DFT-r2SCAN gives Nb4TiN10 in P4/mmm, tetragonal a shear modulus of 83 GPa and a modulus of elasticity of 214 GPa.
DFT-HSE06 gives Pt2Y2O7 in Imma, orthorhombic a calculated band gap E_g of 3.06 eV.
DFT-r2SCAN predicts that Cd2MgAs2 in I41/acd, tetragonal has a calculated band gap E_g of 0.47 eV.
r2SCAN+rVV10 predicts that Cs4Cd3Te7 in Cm has a D_calc of 5.04 g/cm3, an energy above the convex hull of competing phases of 51 meV/atom and a cohesive energy per atom of 2.60 eV atom⁻¹.
r2SCAN with the coupling to phonons predicts that Tc8Zr3Mg in P3m1, trigonal (spin-orbit: if heavy) has an electronic heat capacity coefficient calculated with r2SCAN, after any correction for spin-orbit interaction of 50.73 mJ/(mol K²).
DFT-PBEsol gives GaNbO4 (gallium niobate) in I41md, tetragonal a net magnetization of 0.00 μB/atom.
DFT-r2SCAN predicts that LuAlO3 (LuAP) in Ia-3, cubic has a shear modulus of 94 GPa and a modulus of elasticity of 241 GPa.
DFT-r2SCAN gives InO (indium monoxide) in P63/mmc, hexagonal a net magnetization of 0.00 μB/atom.
optB86b-vdW gives InBa4O in Cmcm, orthorhombic a D_calc of 5.23 g/cm3, an energy above the convex hull of competing phases of 57 meV/atom and a DOS at E_F of 0.40 per eV per atom.
In experiments on NaNiO2 (C2/m), the volume is 9.98 Å³/atom (diffraction). r2SCAN+U gives O'3-sodium nickel oxide a V/N of 9.8 Å^3/atom.
Meep, on r2SCAN with the gap of HSE06 gives ordered Mg0.75Cd0.25Te in Pmn21, orthorhombic a wire-grid extinction ratio (ER) at λ = 248 nm of 44.9 dB and a transmittance of the wire-grid polariser at a wavelength of 248 nm of 37 %.
Boltzmann transport in two models of scattering (r2SCAN's bands fitted to HSE06's, with spin-orbit coupling) predicts that HgGeS in P21/m (temperature: 600, bands: hse06, doping: 20) has a two-signed thermoelectric power at T = 600 K of 0.0 uV/K.
strained cells' levels (r2SCAN, without spin-orbit coupling) predicts that Mo2W4Hg3Se12 in C2/m, monoclinic (temperature: 600, bands: hse06, carriers: electrons, doping: 19) has a deformation potential constant E_1 for electrons of 2.0 eV.
r2SCAN+D4 gives CdSb2I2 in R-3m, rhombohedral (temperature: 300) a largest principal value of the r2SCAN BTE lattice thermal conductivity tensor at room temperature of 2.78 W/m·K, an average lattice thermal conductivity κ_L at room temperature without isotope scattering (Boltzmann transport equation, r2SCAN) of 1.97 W/m·K, a Γ_4ph/Γ_total of heat-carrying phonons at room temperature (r2SCAN, BTE) of 16.6 %, a Λ_50 at room temperature (phonon BTE, r2SCAN) of 18.8 nm, a lattice thermal conductivity along the a axis at room temperature from the Boltzmann transport equation with r2SCAN of 2.78 W/m·K and a component of the lattice thermal conductivity tensor along b at room temperature (DFT-r2SCAN, BTE) of 2.78 W/m·K.
DFT-r2SCAN gives ScGeO in P4/nmm, tetragonal a V/N of 15.6 Å^3/atom.
DFT-r2SCAN gives Al3IrRe2Ge2 in P4mm, tetragonal a shear modulus of 112 GPa and a modulus of elasticity of 284 GPa.